Computed values

MACE-MPA-0 (machine-learned potential) gives Zr3SiSe (space group Cmcm) (+2.4% biaxial strain in the (001) plane) an average volume per atom of 21 Å³/atom. In experiments on CuScO2 (P63/mmc), the volume is 12.79 Å³/atom (300 K, diffraction). GGA-PBEsol predicts that monoclinic copper scandium oxide (CuScO₂) (space group C2/m) has an average volume per atom of 13 Å³/atom. r2SCAN+D3(BJ) predicts that ZrSnS2Te2 (space group P3m1) (-0.75% uniaxial strain along [11-20]) has an average volume per atom of 27 Å³/atom. When GaAs (F-43m) is measured, the volume is 22.59 Å³/atom (diffraction). r2SCAN meta-GGA predicts that zinc-blende gallium arsenide (space group F4̄3m) has an average volume per atom of 23 Å³/atom. r2SCAN meta-GGA predicts that WMoRu2 (space group P4/mmm) has an average volume per atom of 15 Å³/atom. r2SCAN meta-GGA gives monoclinic AuAlS₂ (space group P2/c) (+0.75% strain applied along the [001] axis) an average volume per atom of 19 Å³/atom. GGA-PBEsol predicts that orthorhombic TaMoAu₂ (space group Cmmm) has an average volume per atom of 16 Å³/atom. r2SCAN meta-GGA gives cubic Rb₂SrOsO₆ (space group Fm3̄m) an average volume per atom of 16 Å³/atom. GGA-PBEsol gives hexagonal BaAuAs (space group P6̄m2) an average volume per atom of 27 Å³/atom. GGA-PBEsol predicts that rhombohedral LaCu (space group R3̄m) has an average volume per atom of 24 Å³/atom. HSE06 hybrid DFT gives rhombohedral BaHfBi₂ (space group R3̄m) (biaxial ε∥ = -2%, (0001) plane) an average volume per atom of 33 Å³/atom. MS-PBEl predicts that rhombohedral V₂GaC (space group R3̄m) has an average volume per atom of 12 Å³/atom. SCAN gives tetragonal Be₂Zn₂STe₃ (space group P4̄m2) an average volume per atom of 23 Å³/atom. vdW-DF3-opt1 gives hexagonal WGeSi (space group P6̄2m) an average volume per atom of 15 Å³/atom. rVV10 predicts that monoclinic PtCl₃I (space group C2/m) (biaxial ε∥ = +2.4%, (001) plane) has an average volume per atom of 26 Å³/atom. r2SCAN+SOC predicts that rhombohedral CaPdAuZn (space group R3m) has an average volume per atom of 20 Å³/atom. PBEsol+U gives tetragonal LaLuCu₂O₂S₂ (space group P4mm) an average volume per atom of 15 Å³/atom. r2SCAN+rVV10 predicts that trigonal Sn₂GeSi₉ (space group P3m1) has an average volume per atom of 22 Å³/atom. GGA-PBEsol gives GaAlNP (space group P3m1) an average volume per atom of 15 Å³/atom. HISS gives tetragonal HfZr₃Au₂ (space group P4mm) an average volume per atom of 21 Å³/atom. GGA-PBEsol predicts that hexagonal CoBi (space group P6₃/mmc) has an average volume per atom of 18 Å³/atom. HSE06 hybrid DFT predicts that hexagonal ZrNbGaC (space group P6₃mc) has an average volume per atom of 15 Å³/atom. When Ca2NiN2 (I4/mmm) is measured, the volume is 15.56 Å³/atom (297 K, diffraction). r2SCAN meta-GGA predicts that monoclinic Ca₂NiN₂ (space group C2/m) has an average volume per atom of 15 Å³/atom. r2SCAN meta-GGA gives wurtzite magnesium selenide an average volume per atom of 26 Å³/atom.